[LDA] w-AlN:Gd with Gd at 16.7% of cation sites, film orientation (0001), -3% biaxial strain, Al40Gd8N48 simulation cell, one quasi-random structure (remark: not checked against measurements): unit-cell parameter a = 3.112 Å, lattice constant c = 5.184 Å
[LDA] w-ZnO with 2.08% Ti and 2.08% compensating vacancies on the cation sublattice, stress-free, Zn46TiO48 SQS supercell, one configuration (remark: not checked against measurements): unit-cell parameter a = 3.191 Å, lattice constant c = 5.153 Å
[LDA] Ruddlesden-Popper-type Ca3Zr2O7, (001) film at +2% biaxial strain, space group Cmc21, the ideal Ruddlesden-Popper cell's axes a ≤ b (remark: not checked against measurements): cell parameter a = 4.066 Å, b = 4.066 Å, lattice parameter c = 19.181 Å, formula unit volume Vfu = 158.56 Å^3, ⟨B–X–B⟩ angle (B = octahedral cation, X = bridging anion) = 146.4 °
[RPBE] tetragonal TiPt8 (I4/mmm): a-axis lattice constant = 8.4615 Å, lattice parameter c = 3.962 Å [measured: a = 8.312, c = 3.897 Å (diffraction)]
[GGA-PBEsol] layered hexagonal Al0.67Sc0.33N doped with 8.33 cat% Ga, held flat, in-plane lattice fixed to that of wurtzite (0001) at -3% biaxial strain, one Al28Sc16Ga4N48 special quasirandom structure (remark: not checked against measurements): unit-cell parameter a = 3.173 Å, lattice constant c = 4.661 Å
[r2SCAN+rVV10] the 180° domain wall on (11-20) in wurtzite Al0.583Y0.417N, the armchair inversion boundary, one random arrangement of 240 sites: unit-cell parameter a in the single-domain state = 3.420 Å, c-axis length of the single-domain crystal = 5.166 Å
[r2SCAN+rVV10] wurtzite Al0.75Sc0.25N with 2.08% Ca and 2.08% Zr on the cation sublattice, stress-free, Al34Sc12ZrCaN48 SQS supercell, one configuration (remark: not checked against measurements): unit-cell parameter a = 3.244 Å, lattice constant c = 5.022 Å
[r2SCAN+rVV10] wurtzite AlN with 12.5% Sr and 12.5% Ge on the cation sublattice, stress-free, Al36Sr6Ge6N48 SQS supercell, one configuration (remark: not checked against measurements): unit-cell parameter a = 3.211 Å, lattice constant c = 5.151 Å